Benchmark for RbAl3P6O20 (C2221)

### Volume
| source | value | notes |
|---|---|---|
| r²SCAN | 12.77 Å³/atom | calculated |
| measured | 12.64 Å³/atom | diffraction |